Computed values

Au2InZr3 (P4/mmm, No. 123) by AM05 → density of electronic states g(E) within roughly 0.4 eV on either side of the Fermi level 0.910 states/eV per atom
CoFe2NiPt2 (P4mm, No. 99) by DFT-HSE06 → net magnetization 1.7 μB per atom
CoNiPt (P-6m2, No. 187) by MACE-MPA-0 (machine-learned potential) → GH 84.54 GPa, modulus of elasticity (Hill average) 224.2 GPa, C11 347.5 GPa, C12 161.0 GPa, C13 122.0 GPa, C33 432.7 GPa
NNb (P-62m, No. 189) by SevenNet-0 (machine-learned potential) → volume per atom 12 Å³/atom [observed: NNb (Fm-3m): volume = 10.50 Å³/atom (diffraction)]